First-principles data

DFT (r2SCAN) predicts that Pt substituting for Ir (site 1 of 2) in HfTiIr2Si4 (Pm) (1 in 8) has a mean density of states in a window of roughly ±0.4 eV centred on E_F of 0.449 states/eV per atom.

PW91 predicts that As substituting for Se in PdSe2 (Pa-3) (12.5% As) has a mean density of states in a window of roughly ±0.4 eV centred on E_F of 0.533 states/eV per atom.

DFT-PBE predicts that RuPtRh2Ni2 (C2/m, monoclinic) has a mean density of states in a window of roughly ±0.4 eV centred on E_F of 1.571 states/eV per atom.

DFT-PBE predicts that a neutral N vacancy (site 3 of 3) in Hf2Zr3N5 (C2/m) (30-atom cell) has a mean density of states in a window of roughly ±0.4 eV centred on E_F of 0.332 states/eV per atom.

DFT-PBEsol gives La2Zn6PbSi3 (P-6m2, hexagonal) a mean density of states in a window of roughly ±0.4 eV centred on E_F of 0.443 states/eV per atom.

DFT (LDA) gives Zr3O (P6_322, hexagonal) a mean density of states in a window of roughly ±0.4 eV centred on E_F of 0.700 states/eV per atom.

DFT-PBE gives aurostibite (gold diantimonide) a mean density of states in a window of roughly ±0.4 eV centred on E_F of 0.440 states/eV per atom.

DFT-PBE gives Ga substituting for Al in Ti3Ta3Al2C4 (P-3m1) (16.7% Ga) a mean density of states in a window of roughly ±0.4 eV centred on E_F of 0.296 states/eV per atom.

DFT-PBE gives a niobium-for-tantalum substitution in TaFe2 (Fd-3m, cubic) (on 1 of 8 sublattice sites) a mean density of states in a window of roughly ±0.4 eV centred on E_F of 1.230 states/eV per atom, a spin polarization around the Fermi energy of -10.65 %, a total magnetic moment per cell of 18 μB and a largest local spin magnetic moment μ_spin of 1.296 μB.

DFT (r2SCAN) gives neutral antisite tantalum on the tungsten sublattice in TaWN2 (Pmm2, orthorhombic) (calculated in a cell of 32 atoms) a mean density of states in a window of roughly ±0.4 eV centred on E_F of 0.352 states/eV per atom.

DFT-PBEsol gives Fe6Co4NiPt (C2/m, monoclinic) a mean density of states in a window of roughly ±0.4 eV centred on E_F of 1.040 states/eV per atom, a spin polarization around the Fermi energy of -51.49 % and a largest local spin magnetic moment μ_spin of 2.626 μB.

vdW-DF-C09 predicts that a neutral W vacancy in TaWS2Se2 (P-6m2) (24-atom cell) has a mean density of states in a window of roughly ±0.4 eV centred on E_F of 0.697 states/eV per atom.

DFT-PBE gives LaS (Immm) a mean density of states in a window of roughly ±0.4 eV centred on E_F of 0.478 states/eV per atom.

revPBE gives Ta3MoWC5 (Imm2, orthorhombic) a mean density of states in a window of roughly ±0.4 eV centred on E_F of 0.432 states/eV per atom.

r²SCAN+rVV10 predicts that CoNi3GeSi3 (Pm) has a mean density of states in a window of roughly ±0.4 eV centred on E_F of 0.279 states/eV per atom.

WC gives an oxygen-for-nitrogen substitution in TaMoN2 (P6_3/mmc, hexagonal) (25% O substitution) a mean density of states in a window of roughly ±0.4 eV centred on E_F of 0.286 states/eV per atom.

DFT (LDA) predicts that an iron-for-vanadium substitution in MoVS4 (P-6m2, hexagonal) (on 1 of 4 sublattice sites) has a mean density of states in a window of roughly ±0.4 eV centred on E_F of 0.161 states/eV per atom and a largest local spin magnetic moment μ_spin of 0.000 μB.

DFT-PBE predicts that a gallium-for-silicon substitution (site 2 of 2) in PtPdSi2 (Pmn2_1, orthorhombic) (25% Ga substitution) has a mean density of states in a window of roughly ±0.4 eV centred on E_F of 0.232 states/eV per atom.

DFT (LDA) gives a zinc-for-gallium substitution in InGaAsSb (R3m, rhombohedral) (+1.5% biaxial strain in the (0001) plane (indexed on the ordered cell), 14.3% Zn doping) a mean density of states in a window of roughly ±0.4 eV centred on E_F of 0.156 states/eV per atom.

DFT-PBE gives Sb substituting for Ge (site 1 of 3) in SnSi5C3Ge3 (P1) (1 in 6) a mean density of states in a window of roughly ±0.4 eV centred on E_F of 0.170 states/eV per atom.

DFT (r2SCAN) gives iron(III) tellurate (P4_2/mnm, tetragonal) (remark: not the ground state) a mean density of states in a window of roughly ±0.4 eV centred on E_F of 0.286 states/eV per atom, a spin polarization around the Fermi energy of 23.13 % and a largest local spin magnetic moment μ_spin of 3.616 μB. Experimentally, it has an ordered moment of 4.35 μB (for Fe, 3 K, neutron powder diffraction).

LAK predicts that a neutral oxygen monovacancy (next to 1 Ir and 2 Ru) in WRu2IrO8 (Cmmm, orthorhombic) (calculated in a cell of 24 atoms) has a mean density of states in a window of roughly ±0.4 eV centred on E_F of 0.469 states/eV per atom.

DFT (r2SCAN) gives a neutral lithium monovacancy (next to 8 Li) in Li3Pb (Fm-3m, cubic) (calculated in a cell of 32 atoms) a mean density of states in a window of roughly ±0.4 eV centred on E_F of 0.335 states/eV per atom.

PBEsol+D3 predicts that In substituting for Mg (site 1 of 2) in Mg4Ag5Cd (P4/mmm) (25% In) has a mean density of states in a window of roughly ±0.4 eV centred on E_F of 0.260 states/eV per atom.